Simulation summary

Within PBE+D3(BJ), NiSbTe4 in P2/m (-1.6% biaxial strain in the (010) plane) is found to have a longest distance from Sb to its first shell of neighbours of 3.004 Å and a strain normal to the (010) plane of 1.294 %.

TlInSSe in P4/mmm was studied in revTPSS, where its density of states within about 0.2 eV of the Fermi level equals 0.490 states/eV per atom and its mean Fermi velocity equals 7.300 10⁵ m/s.

Within HSE06@PBE, GeSi₃ in P3m1 is found to have a theoretical smallest direct gap of 1.209 eV.

Within DFT (PBE), a two-dimensional structure of WS₂ is found to have a hole mass (harmonic mean over directions) of 0.410 m_e and a mean in-plane Young's modulus of the sheet of 142.4 N/m.

ZrTi3O8 in C222 (-1.5% biaxial strain in the (010) plane) was studied in LDA+U, where its energy relative to the unstrained cell equals 5.576 meV/atom and its mean in-plane stress, positive in tension equals -4.768 GPa.

Within DFT-LDA, BaPbZr₂O₆ in Pmm2 (uniaxial strain ε = +1.5% along [001]) is found to have a lattice constant a of 4.100 Å, a lattice constant b of 8.192 Å, a lattice constant c of 4.221 Å, a density of 7.297 g/cm³, a longest distance from Ba to its first shell of neighbours of 3.155 Å and a mean transverse strain of -0.416 %.

Sb in Fm-3m was studied in PET-OMat-S (machine-learned potential), where its volume equals 27.4 Å³ per atom. In experiments on it, the volume is 24.49 Å³/atom (diffraction).

Ba₃TiO₅ in I4/mcm was studied in MACE-MPA-0 (machine-learned potential), where its formation energy equals -3.01 eV per atom.

TaNbMo₂Ni₁₂ in Pmm2 (-2.25% biaxial strain in (001), no Poisson relaxation) was studied in DFT-LDA, where its density of states within about 0.4 eV of the Fermi level equals 0.636 states/eV per atom and its mean in-plane stress, positive in tension equals -15.57 GPa.

KTiS₂ in R-3m was studied in HSEsol, where its magnetic moment equals 0.25 μB per atom.

Within r2SCAN meta-GGA, LiFeP in P4/nmm (uniaxial strain ε = +3% along [001]) is found to have a lowest optical phonon at the zone centre (negative if imaginary) of 242.2 cm⁻¹.

Ga₂AlAs₃ in Cm was studied in MACE-MPA-0 (machine-learned potential), where its shear modulus (Hill average) equals 33.94 GPa and its Young's modulus (Hill average) equals 87.81 GPa.